{"formula": "geikielite (MgTiO3)", "sg": "R-3", "xc": "PBE", "E_f [eV per atom]": -2.9, "experiment": "formation enthalpy = -1570 kJ/mol (298 K, Kubaschewski's thermochemical tables)"}
{"formula": "Ba3N", "sg": "P-31m", "case": "neutral Ba vacancy, 24-atom cell, Ba-rich", "xc": "r2SCAN", "formation enthalpy [eV]": 0.9}
{"formula": "cubic Ga4As3P", "sg": "P-43m", "case": "neutral P vacancy defect, 32-atom supercell", "xc": "PBE+D3", "remark": "doubtful", "net spin magnetization integrated over the cell [Bohr magnetons]": 0.000, "maximum site-projected spin moment [Bohr magnetons]": 0.000}
{"formula": "hexagonal WAl5", "sg": "P6322", "case": "(10-10) surface, 8.4-Å-thick slab", "xc": "revPBE", "work function [eV]": 3.9}
{"formula": "MnTe2", "sg": "Fd-3m", "case": "(001) surface, 5.5 Å film", "xc": "PET-OMat-S (machine-learned potential)", "surface energy per unit area [J/m2]": 0.3}
{"formula": "orthorhombic RuC2", "sg": "Pmmn", "case": "(100) surface, 3.8-Å-thick slab", "xc": "PBEsol", "work function [eV]": 4.8}
{"formula": "Li2HCl", "sg": "R-3m", "xc": "PBEsol", "volume per atom [Å3/atom]": 13}
{"formula": "half-Heusler TiNiSi", "xc": "MACE-MPA-0 (machine-learned potential)", "remark": "without LO-TO splitting", "highest optical phonon frequency at Γ [cm^-1]": 316}
{"formula": "tetragonal Si5C4Ge", "sg": "I-4m2", "xc": "revTPSS", "electronic DOS in a window of about ±0.4 eV centered on the Fermi energy [states/eV per atom]": 0.146}
{"formula": "Mg2Cu3Si", "sg": "P63/mmc", "case": "(10-10) surface, 4.3 Å film", "xc": "PBEsol", "surface energy per unit area [J/m2]": 1.4}
{"formula": "tetragonal SnSiO4", "sg": "I41/amd", "xc": "HSEsol", "computed largest energy gap near the Fermi level [eV]": 3.545, "computed energy gap between occupied and unoccupied states [eV]": 3.545}
{"formula": "tetragonal TaNb2C3", "sg": "I4/mmm", "case": "(001) surface, 13.4-Å-thick slab", "xc": "r2SCAN", "electronic DOS in a window of about ±0.2 eV centered on the Fermi energy [states/eV per atom]": 0.291}